DFT results

- orthorhombic BaCeO3 (Pnma): DFT (r2SCAN) hole Fröhlich coupling constant 3.41, h⁺ polaron binding energy 218 meV, effective mass of the hole polaron 3.8 m₀, mean energy of the longitudinal polar phonons 61 meV
- rhombohedral Cd1 Ga4 P4 S1 (R3m): DFT (r2SCAN) F_vib(50 K) 43 meV atom⁻¹, F_vib(100 K) 40 meV atom⁻¹, F_vib(200 K) 26 meV atom⁻¹, F_vib(298 K) 1 meV atom⁻¹, F_vib(600 K) -113 meV atom⁻¹, F_vib(1000 K) -323 meV atom⁻¹
- Rb2GeS3 (C2/m), holes: r²SCAN with spin–orbit coupling thermoelectric power at 900 K and a carrier density of 1e+18 cm⁻³ 818 μV K⁻¹, thermoelectric power at 900 K and a carrier density of 1e+19 cm⁻³ 619 μV K⁻¹, thermoelectric power at 900 K and a carrier density of 1e+20 cm⁻³ 422 μV K⁻¹, thermoelectric power at 900 K and a carrier density of 1e+21 cm⁻³ 229 μV K⁻¹
- tetragonal Ag1 Al1 Se4 Sn1 (I-4), CB electrons: r²SCAN with spin–orbit coupling peak relaxation-time-normalized power factor at room temperature 5.4 ×10¹⁰ W/(m K² s), peak relaxation-time-normalized power factor at 600 K 15 ×10¹⁰ W/(m K² s), peak relaxation-time-normalized power factor at 900 K 22 ×10¹⁰ W/(m K² s)
- CsAuCl4 (C2/c): r²SCAN and r²SCAN+rVV10 largest ωLO among the polar modes 362 cm⁻¹
- wurtzite InAs (P6_3mc), temperature: 300 K: r²SCAN+rVV10 lattice contribution to the thermal conductivity parallel to a 24 W/m·K, lattice thermal conductivity along the b axis 24 W/m·K, phonon thermal conductivity parallel to c 25 W/m·K; vs lab value: InAs (P63mc): thermal conductivity 14 W/(m K) (nanostructure, 70 nm, along c, 295 K, 3-omega on suspended single nanowires)
- SrTiGeO5 (P21/c), at 300 K: DFT (r2SCAN) lattice contribution to the thermal conductivity along a within one grain of size 100 nm 3.4 W/m·K, κL ∥ b (within one 100 nm grain) 2.9 W/m·K, lattice thermal conductivity along the c axis within a single 100 nm grain 2.9 W/m·K
- epsilon-Bi2O3, p-type conduction: r²SCAN with spin–orbit coupling thermoelectric power at 900 K and a carrier density of 1e+18 cm⁻³ 756 μV K⁻¹, thermoelectric power at 900 K and a carrier density of 1e+19 cm⁻³ 558 μV K⁻¹, thermoelectric power at 900 K and a carrier density of 1e+20 cm⁻³ 362 μV K⁻¹, thermoelectric power at 900 K and a carrier density of 1e+21 cm⁻³ 181 μV K⁻¹
- monoclinic Be2 Mg1 Te3 (Cc): r²SCAN+rVV10 (remark: without LO-TO splitting) highest optical phonon frequency at Γ 461 cm⁻¹
- cubic Ce3 Ga1 (Pm-3m): DFT (r2SCAN) scattering efficiency of the most intense Raman band 0 ×10⁻⁹ per cm per sr, Raman efficiency (total) 0 ×10⁻⁹ per cm per sr
- tetragonal Fe1 K2 O7 P2 (P-42_1m): hybrid DFT (HSE06) ε_inf 2.36, index of refraction (n) 1.54, birefringence magnitude 0.050, reflectivity below the band gap 0.045, electronic dipole polarizability 13.5 Å³ per formula unit
- monoclinic Ca1 La1 Mg1 O6 Ta1 (Pc): DFT (r2SCAN) (remark: signs depend on the cell's orientation) d11 1.4 pC/N, d12 -0.9 pC/N, d13 -0.9 pC/N, d15 0.7 pC/N, d24 -0.6 pC/N, d26 -1.3 pC/N
- trigonal ordered CdTe0.5Se0.5 (P3m1): r²SCAN+rVV10 energy of the nonpolar reference structure relative to the polar phase 129 meV atom⁻¹
- orthorhombic Mg3 Mo1 N4 (Pmn2_1): DFT (r2SCAN) (remark: signs depend on the cell's orientation) d15 2.4 pC/N, d24 4.0 pC/N, d31 6.2 pC/N, d32 5.5 pC/N, d33 -15.5 pC/N
- monoclinic Bi5 Cu1 S8 (C2): DFT (r2SCAN) polar well depth ΔE per atom (upper bound) 11.5 meV atom⁻¹, energy of the nonpolar reference structure relative to the polar phase 11.5 meV atom⁻¹
- Ba5SrTe6 (C2/m), at 600 K: r²SCAN+rVV10 phononic part of the thermal conductivity 2.8 W/m·K, κL (isotopically pure) 2.8 W/m·K, lattice thermal conductivity of a polycrystal with 100 nm grains 2.2 W/m·K, lattice heat diffusivity 2.8 mm²/s, heat capacity at constant volume (Cv) 0.98 MJ/(m³ K), Cv-weighted anharmonic phonon linewidth as % of frequency 2.5
- trigonal Ba1 O6 Pt2 (P-31m): DFT (r2SCAN) magnetic moment per atom 0.00 Bohr magnetons per atom
- Nd(OH)2Cl (P21/m): DFT (r2SCAN) ε_inf 3.36, ε0 − ε∞ 6.07, index of refraction (n) 1.83, birefringence magnitude 0.036, reflectivity below the band gap 0.086, electronic dipole polarizability 8.02 Å³ per formula unit
- triclinic Ag1 F6 Rh1 (P-1), F 1s: hybrid DFT (HSE06) binding energy EB (E_VBM = 0) 680.05 eV
- monoclinic O3 Pb1 Ti1 (P2_1/m): DFT (r2SCAN) frequency of the strongest IR mode 532 cm⁻¹, IIR of the strongest band 1267 km/mol, total integrated IR intensity 6218 km/mol, largest ωLO among the polar modes 868 cm⁻¹
- Mg2RuH4 (Cmcm): DFT (r2SCAN) rms vibrational amplitude of Mg in the a direction at 298 K 0.096 angstrom, rms displacement u_rms of Mg along [010] at T = 298 K 0.088 angstrom, r.m.s. amplitude of thermal vibration of Mg along the c-axis at T = 298 K 0.092 angstrom, rms vibrational amplitude of Ru in the a direction at 298 K 0.069 angstrom, rms displacement u_rms of Ru along [010] at T = 298 K 0.065 angstrom, r.m.s. amplitude of thermal vibration of Ru along the c-axis at T = 298 K 0.066 angstrom
- Sr2AgF8 (Immm): DFT (r2SCAN) √⟨u²⟩ per Cartesian component for Ag at 0 K 0.037 angstrom, √⟨u²⟩ per Cartesian component for Sr at 0 K 0.042 angstrom, √⟨u²⟩ per Cartesian component for F at 0 K 0.067 angstrom
- hexagonal Ba1 Ga1 O7 Y1 Zn3 (P6_3mc): DFT (r2SCAN) (remark: signs depend on the cell's orientation) SHG coefficient d33 2.06 pm/V, SHG coefficient d31 -0.54 pm/V
- tetragonal Nb3 Se2 (I4/mmm): r²SCAN+rVV10 average volume per atom 19.6 A^3/atom
- monoclinic Mo1 O7 Te1 Zn2 (P2_1): DFT (r2SCAN) (remark: signs depend on the cell's orientation) d14 11.6 pC/N, d16 -3.7 pC/N, d21 1.1 pC/N, d22 -6.8 pC/N, d23 3.3 pC/N, d25 9.7 pC/N
- tetragonal Mn1 Te5 Zn4 (I-4), temperature: 300 K: r²SCAN+rVV10 lattice contribution to the thermal conductivity along a within one grain of size 100 nm 4.4 W/m·K, κL ∥ b (within one 100 nm grain) 4.4 W/m·K, lattice thermal conductivity along the c axis within a single 100 nm grain 4.2 W/m·K
- TiSnO4 (I-4m2): DFT (r2SCAN) (remark: signs depend on the cell's orientation) r51 46.6 pm/V, r13 4.84 pm/V
- monoclinic Au1 La1 O3 (P2_1/m): DFT (r2SCAN) F_vib(50 K) 57 meV atom⁻¹, F_vib(100 K) 54 meV atom⁻¹, F_vib(200 K) 42 meV atom⁻¹, F_vib(298 K) 21 meV atom⁻¹, F_vib(600 K) -79 meV atom⁻¹, F_vib(1000 K) -269 meV atom⁻¹
- monoclinic C1 Na2 O3 (C2/m), CB electrons: HSE06 with spin–orbit coupling thermoelectric power at room temperature and a carrier density of 1e+18 cm⁻³ -431 μV K⁻¹, thermoelectric power at room temperature and a carrier density of 1e+19 cm⁻³ -238 μV K⁻¹, thermoelectric power at room temperature and a carrier density of 1e+20 cm⁻³ -83 μV K⁻¹
- cubic Bi1 K3 S3 (P2_13): r²SCAN+rVV10 (remark: without LO-TO splitting) highest optical phonon frequency at Γ 317 cm⁻¹
- rhombohedral Al3 Mg2 S8 Ti1 (R-3m): DFT (r2SCAN) F_vib(50 K) 48 meV atom⁻¹, F_vib(100 K) 46 meV atom⁻¹, F_vib(200 K) 35 meV atom⁻¹, F_vib(298 K) 15 meV atom⁻¹, F_vib(600 K) -86 meV atom⁻¹, F_vib(1000 K) -278 meV atom⁻¹
- triclinic Cu3 F8 Zn1 (P1): DFT (r2SCAN) F_vib(50 K) 48 meV atom⁻¹, F_vib(100 K) 45 meV atom⁻¹, F_vib(200 K) 30 meV atom⁻¹, F_vib(298 K) 7 meV atom⁻¹, F_vib(600 K) -105 meV atom⁻¹, F_vib(1000 K) -311 meV atom⁻¹